DFT (LDA) predicts that InPd₂Pu₂(100) (space group P4/mbm) (film thickness 11.1 Å) (remark: not the ground state) has a theoretical E_g of 0.00 eV.

DFT-PBEsol predicts that the point defect Cd_Ga (site 1 of 3) in Ga₈PdMg₂ (space group Cmmm) (on 1 of 24 sublattice sites) has a near-Fermi-level density of states (DOS, window half-width ≈ 0.4 eV) of 0.358 states/eV per atom.

DD-RSH-CAM gives Y₂Ba₂O₅ (space group C2/m) a theoretical E_g of 5.60 eV.

PET-OMAD-S (machine-learned potential) predicts that the point defect La_Ba in Ni₃Ba (space group P6₃/mmc) (on 1 of 8 sublattice sites) has a substitution energy E_sub of -0.52 eV.

rVV10 predicts that the point defect C_As in Sb₂AsS₂ (space group C2/m) (on 1 of 6 sublattice sites) has a near-Fermi-level density of states (DOS, window half-width ≈ 0.4 eV) of 0.130 states/eV per atom.

DFT-PBEsol predicts that YLaO₄ (space group Cm) has a lowest zone-center optical phonon frequency (negative if imaginary) of 118.3 cm-1.

hybrid DFT (HSE06) predicts that zircon-type ScVO4 (space group I41/amd) has a theoretical E_g of 4.24 eV. Measurements on it find an optical gap of 3.49 eV (77 K, lowest band of the luminescence excitation spectrum).

hybrid DFT (HSE06) predicts that the neutral point defect La_Mg in Pt₂LaMg₂ (space group P4/mmm) (supercell of 30 atoms) has a near-Fermi-level density of states (DOS, window half-width ≈ 0.4 eV) of 0.472 states/eV per atom.

hybrid DFT (HSE06) predicts that Pb₃MgS₃Se(010) (space group Cm) (film thickness 4.1 Å) has a theoretical minimum direct band gap of 2.919 eV.

HISS predicts that the (11-20) surface of LaNiGe (space group P63/mmc) (6.2 Å film) has an electron work function of 3.46 eV.

hybrid DFT (HSE06) gives the (100) surface of MgTi2Pt2 (space group P4/mbm) (11.3 Å film) a theoretical E_g of 0.00 eV.

hybrid DFT (HSE06) predicts that ZnBe₃S₂Se₂ (space group Cmm2) has a lattice constant a of 7.265 Å, a cell length b of 7.291 Å and a lattice parameter c of 5.143 Å.

DFT-PBEsol predicts that the neutral point defect V_Fe (site 1 of 5) in Ni₃Fe₄ (space group P1̄) (supercell of 28 atoms) has a near-Fermi-level density of states (DOS, window half-width ≈ 0.4 eV) of 0.968 states/eV per atom, a spin polarization near the Fermi level of -26.66 %, a total spin moment m_s of the cell of 45.25 μB and a largest single-site spin moment (m_max) of 2.626 μB.

DFT-PBEsol gives RuLi₂Na₃O₄ (space group C2) a V/N of 13.0 Å3/atom.

HISS gives GaPtBa₂ (space group R3m) a theoretical E_g of 0.00 eV.

DFT-PBEsol predicts that CuY₅Te₄ (space group I4/m) has a V/N of 27.1 Å3/atom.

DFT-PBEsol gives GaNiPdMn (space group I4̄m2) (remark: without LO-TO splitting) a highest phonon wavenumber at q = 0 (without LO–TO splitting) of 245 cm-1.

PET-OMAD-S (machine-learned potential) gives Pd substituting for Ge in A15 V3Ge (space group Pm-3n) (1 in 8) a substitution energy E_sub of 0.93 eV.

DFT (r2SCAN) predicts that the neutral point defect Al_Na in AlNaSi (space group P4/nmm) (24-atom supercell, referenced to the pure elements) has a formation enthalpy of 1.79 eV.

DFT-PBEsol gives the (11-20) surface of TlMnSbI6 (space group P312) (11.3 Å film) a net magnetic moment μ of 0.56 μB/atom.

hybrid DFT (HSE06) predicts that RhKSe₂ (space group P3̄m1) has a theoretical E_g of 1.81 eV.

hybrid DFT (HSE06) gives a sheet of PdTeO₃ (space group P2₁/m) (1-layer-thick film) an EA of 2.87 eV.

DD-RSH-CAM predicts that the point defect Sn_Ga in GaPSe₄ (space group P4̄2c) (on 1 of 4 sublattice sites) has a theoretical energy gap between occupied and unoccupied states of 0.940 eV, a total spin moment m_s of the cell of 1 μB and a largest single-site spin moment (m_max) of 0.155 μB.

PBEsol+D3(BJ) predicts that the point defect Cd_Hg in HgCuAgGeTe₄ (space group I4̄) (on 1 of 5 sublattice sites) (remark: doubtful: it includes the strain energy of another functional's geometry) has a substitution energy E_sub of -0.33 eV.